Simulation summary

AgAlS2 in R-3m by PBEsol on HSE06 bands + spin-orbit coupling → electron mobility at 300 K (mean over directions) 214.6 cm²/(V s), electron mobility at 300 K (in the basal plane) 213.7 cm²/(V s), electron mobility at 300 K (along c) 216.5 cm²/(V s), hole mobility at 300 K (mean over directions) 34.75 cm²/(V s), hole mobility at 300 K (in the basal plane) 40.31 cm²/(V s), hole mobility at 300 K (along c) 23.64 cm²/(V s)
ScAlN2 in R-3m, +2.25% shear strain between [1-100] and [11-20] by PBEsol on HSE06 bands + spin-orbit coupling → electron mobility at 300 K (mean over directions) 520.2 cm²/(V s), hole mobility at 300 K (mean over directions) 350.3 cm²/(V s)
GaBAs2 in R3m, at 7.5 GPa by PBEsol on HSE06 bands + spin-orbit coupling → electron mobility at 300 K (mean over directions) 426.0 cm²/(V s), electron mobility at 300 K (in the basal plane) 403.1 cm²/(V s), electron mobility at 300 K (along c) 471.9 cm²/(V s), hole mobility at 300 K (mean over directions) 1367 cm²/(V s), hole mobility at 300 K (in the basal plane) 1755 cm²/(V s), hole mobility at 300 K (along c) 591.7 cm²/(V s)
gamma-InSe in R3m, +2.4% biaxial strain in the (0001) plane by PBEsol on HSE06 bands + spin-orbit coupling → electron mobility at 300 K (mean over directions) 1272 cm²/(V s), electron mobility at 300 K (in the strained plane, on average) 999.7 cm²/(V s), electron mobility at 300 K (normal to the strained plane) 1815 cm²/(V s), hole mobility at 300 K (mean over directions) 202.0 cm²/(V s), hole mobility at 300 K (in the strained plane, on average) 69.14 cm²/(V s), hole mobility at 300 K (normal to the strained plane) 467.6 cm²/(V s); vs expt.: InSe (R3m): electron mobility 1390 cm²/(V s) (3.2e+14 carriers per cm³, in the basal plane, 295 K, Hall mobility, Hall effect); unstrained InSe (phase not stated): hole mobility 5 cm²/(V s)
zinc-blende GaAs in F-43m, +1% biaxial strain in the (110) plane by PBEsol on HSE06 bands + spin-orbit coupling → electron mobility at 300 K (mean over directions) 10200 cm²/(V s), electron mobility at 300 K (in the strained plane, on average) 10150 cm²/(V s), electron mobility at 300 K (normal to the strained plane) 10310 cm²/(V s), hole mobility at 300 K (mean over directions) 594.3 cm²/(V s), hole mobility at 300 K (in the strained plane, on average) 323.2 cm²/(V s), hole mobility at 300 K (normal to the strained plane) 1137 cm²/(V s); vs expt.: unstrained GaAs (F-43m): electron mobility 8500 cm²/(V s) (300 K, handbook's upper value for pure samples), hole mobility 400 cm²/(V s) (low field)
Al3PAs2 in I-4m2 by PBEsol on HSE06 bands + spin-orbit coupling → electron mobility at 300 K (mean over directions) 490.1 cm²/(V s), electron mobility at 300 K (in the basal plane) 481.7 cm²/(V s), electron mobility at 300 K (along c) 507.0 cm²/(V s), electron mobility at 300 K (in the strained plane, on average) 481.7 cm²/(V s), electron mobility at 300 K (normal to the strained plane) 507.0 cm²/(V s), hole mobility at 300 K (mean over directions) 183.7 cm²/(V s)
GaAlB2N4 in Amm2, -1.5% biaxial strain in the (001) plane by PBEsol on HSE06 bands + spin-orbit coupling → electron mobility at 300 K (mean over directions) 321.6 cm²/(V s), electron mobility at 300 K (in the strained plane, on average) 209.5 cm²/(V s), electron mobility at 300 K (normal to the strained plane) 545.9 cm²/(V s), hole mobility at 300 K (mean over directions) 156.3 cm²/(V s), hole mobility at 300 K (in the strained plane, on average) 181.7 cm²/(V s), hole mobility at 300 K (normal to the strained plane) 105.3 cm²/(V s)
ordered Si0.5Ge0.25Sn0.25 in Fmm2 by PBEsol on HSE06 bands + spin-orbit coupling (remark: doubtful) → electron mobility at 300 K (mean over directions) 4472 cm²/(V s)
MgInAlO4 in R3m by PBEsol on HSE06 bands + spin-orbit coupling → electron mobility at 300 K (mean over directions) 215.4 cm²/(V s), electron mobility at 300 K (in the basal plane) 242.7 cm²/(V s), electron mobility at 300 K (along c) 160.9 cm²/(V s), electron mobility at 300 K (along the stress) 160.9 cm²/(V s), electron mobility at 300 K (across the stress, on average) 242.7 cm²/(V s)
GeC in P42/mnm by PBEsol on HSE06 bands + spin-orbit coupling → electron mobility at 300 K (mean over directions) 938.0 cm²/(V s), electron mobility at 300 K (in the basal plane) 1009 cm²/(V s)
Ga2AlN3 in Imm2, (001) biaxial strain, ε = +1% by PBEsol on HSE06 bands + spin-orbit coupling → electron mobility at 300 K (mean over directions) 1248 cm²/(V s), electron mobility at 300 K (in the strained plane, on average) 1250 cm²/(V s), electron mobility at 300 K (normal to the strained plane) 1243 cm²/(V s), hole mobility at 300 K (mean over directions) 59.44 cm²/(V s), hole mobility at 300 K (in the strained plane, on average) 59.09 cm²/(V s), hole mobility at 300 K (normal to the strained plane) 60.13 cm²/(V s)
nitrogen in Immm by PBEsol on HSE06 bands + spin-orbit coupling (remark: doubtful) → electron mobility at 300 K (mean over directions) 10.01 cm²/(V s)